Calculated properties

rhombohedral ordered Mg0.5Zn0.5O (space group R-3m), -1.5% uniaxial strain along [0001] / PBE+U+D3(BJ)-ATM / strain energy 1.900 meV/atom / stress along the uniaxial loading direction (positive for tension) -4.107 GPa
hexagonal N8Si3Ti3 (space group P-6) / GGA-PBE / volume per atom 12.3 Å^3/atom
Sb2PCl (space group P3m1), at 3 GPa / PET-OMat-S (machine-learned potential) / volume per atom 24.6 Å^3/atom
monoclinic GeHf2O6 (space group C2) / GGA-PBEsol / volume per atom 16.7 Å^3/atom
cubic Ba (space group Im-3m) / r²SCAN / volume per atom 64.8 Å^3/atom [experimental value: volume 63.44 Å³/atom (300 K, diffraction)]
hexagonal C2TaV (space group P-6m2) / GGA-PBE / density of electronic states g(E) within roughly 0.2 eV on either side of the Fermi level 0.469 states/eV per atom / mean Fermi velocity ⟨vF⟩ 3.893 10⁵ m/s
Cu2SeTe (space group P-6m2) / GGA-PBEsol / compression modulus 97 GPa
tetragonal AlLiO2 (space group P41212), +1.6% biaxial strain in the (001) plane / GGA-PBE / orientationally averaged effective hole mass (harmonic average) 2.598 m_e / strain energy 2.413 meV/atom / average in-plane stress (tensile positive) 2.197 GPa
hexagonal N8Si3Zr3 (space group P-6), +1.6% biaxial strain in the (0001) plane / GGA-PBE / lattice parameter a 8.533 Å / lattice constant c 3.145 Å / volumetric mass density 3.935 g/cc / ⟨dNN⟩ 1.857 Å / shortest Zr–neighbor distance in the first coordination shell 2.018 Å / longest Zr–X distance (X = first-shell neighbor) 2.141 Å
cubic ordered Cd0.5Zn0.5Ga2O4 (space group F-43m), -2.4% uniaxial strain along [110] / GGA-PBEsol / conduction-band effective mass 0.22 m_e
monoclinic NaSb2Te4Tl (space group C2/m) / PET-OMAD-S (machine-learned potential) / formation energy -0.32 eV per atom
tetragonal AlCuSn (space group I4mm) / PET-OMat-S (machine-learned potential) / volume per atom 18.5 Å^3/atom
orthorhombic BiBrSe (space group Pnma), +1.6% uniaxial strain along [100], other dimensions held / LDA / strain energy 0.817 meV/atom / stress along the uniaxial loading direction (positive for tension) 0.559 GPa
CsCl-type LiHg (space group Pm-3m), -1.5% uniaxial strain along [110] / GGA-PBEsol / lowest optical-branch frequency at the BZ center (negative for an imaginary mode) 275.9 1/cm
CuO2Sn, atomically thin sheet, +4.5% uniaxial strain in its plane, at right angles to a shortest lattice vector, other dimensions held / GGA-PBE (remark: doubtful) / density of electronic states g(E) within roughly 0.2 eV on either side of the Fermi level 0.419 states/eV per atom
orthorhombic AlGaSb3Tl (space group Imm2) / SCAN (remark: doubtful: it includes the strain energy of another functional's geometry) / formation energy -0.08 eV per atom